Formula, Space group, Case, experiment, Theory, Remark, Highest optical phonon frequency at Γ [1/cm]
CdRhF6, "R-3, #148", using the HgRhF6 cell parameters, -, PET-OMat-S (machine-learned potential), without LO-TO splitting, 565
BaLaNO, "R3m, #160", -, -, PBEsol+D4, doubtful: the cell's symmetry or starting geometry may have kept it from a lower structure; without LO-TO splitting, 449
TiPd7, "I4/mmm, #139", "(100)-plane biaxial strain: +2.4%, cell clamped out of plane", -, PBEsol, without LO-TO splitting, 204
Cd3Hg2Te5, "R3m, #160", -, -, r2SCAN, without LO-TO splitting, 153
Ti3Cu2, "I4/mmm, #139", pressurized to 2 GPa, -, PBEsol, without LO-TO splitting, 306
AgAuAl2O4, "P-6m2, #187", +2% [0001] uniaxial strain, -, r2SCAN, without LO-TO splitting, 785
stannite Cu2ZnGeSe4, "I-42m, #121", "+5.4% shear, axes [001] and [100]", -, BEEF-vdW, without LO-TO splitting, 248
NbIr2, "I4/mmm, #139", -, -, MACE-MPA-0 (machine-learned potential), without LO-TO splitting, 147
Mg2InPN4, "Pmn2_1, #31", -, -, r2SCAN, without LO-TO splitting, 910
Rb4KH5, R-3m, -, -, r2SCAN, without LO-TO splitting, 756
BaYAgS3, "Cmcm, #63", -, -, r2SCAN, without LO-TO splitting, 289
Sn2GeSi9, "P3m1, #156", +1.2% [0001] uniaxial strain, -, SevenNet-l3i5 (machine-learned potential), without LO-TO splitting, 430
Zn2ZrTi, "P4mm, #99", -, -, PBEsol, without LO-TO splitting, 242
InCoCu2Sn8, "I4/mmm, #139", -, -, PBEsol, without LO-TO splitting, 164
BaCaAu2Ag2, "P-3m1, #164", -, -, HSE06, without LO-TO splitting, 169
Hf2TiS6, "P-3m1, #164", "(0001)-plane biaxial strain: +2%, cell clamped out of plane", -, MACE-MPA-0+D3(BJ) (machine-learned potential), without LO-TO splitting, 331
YScAg2Ge2, "P3m1, #156", -, -, HSE06, without LO-TO splitting, 235
C11b Cr2Al, "I4/mmm, #139", +2% [100] uniaxial strain, -, r2SCAN, without LO-TO splitting, 398
MoAg2Cu, "I4/mmm, #139", -, -, r2SCAN, without LO-TO splitting, 222
Hf4IrAu, P4/mmm, -, -, HSE06, without LO-TO splitting, 185
MgSeO4, "I-4, #82", -, -, r2SCAN, without LO-TO splitting, 915
LaOBr, "P4/nmm, #129", -, -, LDA+SOC, without LO-TO splitting, 451
monoclinic Cu2GeS3, -, "under uniaxial strain of +1.6% in the [001] direction, other dimensions fixed", -, r2SCAN, without LO-TO splitting, 391
La2ScAg3, "P4/mmm, #123", -, -, HSEsol, without LO-TO splitting, 180
Pt2CuAl, P4/mmm, -, -, optB88-vdW, without LO-TO splitting, 263
Sr3Sc2O5Te, "P4/mmm, #123", -, -, MACE-MPA-0 (machine-learned potential), without LO-TO splitting, 673
L12 Pt3Ag, "Pm-3m, #221", "(001)-plane biaxial strain: +2.4%, cell clamped out of plane", -, r2SCAN, without LO-TO splitting, 178
wurtzite MgTe, P63mc, +0.75% biaxial strain in the (0001) plane, -, r2SCAN, without LO-TO splitting, 263
AlBiSe, "P2_1/m, #11", -1.2% [010] uniaxial strain, -, LDA, without LO-TO splitting, 391
MgHgZn2S4, R3m, +1.2% biaxial strain in the (0001) plane, -, r2SCAN, without LO-TO splitting, 377
gray As, "R-3m, #166", -, "highest zone-centre phonon 255.7 cm⁻¹ (single crystal, Raman scattering at room temperature)", PET-OMAD-S (machine-learned potential), without LO-TO splitting, 232
base-centered orthorhombic (BCO) NiTi, -, (001) plane strained biaxially by -0.5%, -, r2SCAN, without LO-TO splitting, 258